Simulation summary

trigonal TiWC (P3m1); r2SCAN (remark: doubtful: it includes the strain energy of another functional's geometry); ΔE_f -0.5 eV/atom
orthorhombic CaAl2HfO6 (Imm2); PBEsol; ΔE_f -3.2 eV/atom
stannite Cu2FeSnS4; SevenNet-0 (machine-learned potential); ΔE_f -0.4 eV/atom; vs lab value: formation enthalpy -417.3 kJ/mol (298.15 K, calorimetry of reaction from binary sulfides)
triclinic FeCo2F9 (P1); PBE+U; ΔE_f -2.4 eV/atom
orthorhombic CuSn3O4 (Pmm2); r²SCAN+D3(BJ); ΔE_f -1.2 eV/atom
TiZr3O8 (Amm2); MACE-MPA-0 (machine-learned potential); ΔE_f -3.4 eV/atom
orthorhombic Ca2SnTiO6 (Amm2); LAK (remark: doubtful: it includes the strain energy of another functional's geometry); ΔE_f -2.9 eV/atom
rhombohedral SnSTe (R3m); SevenNet-l3i5 (machine-learned potential) (remark: doubtful: it includes the strain energy of another functional's geometry); ΔE_f 0.0 eV/atom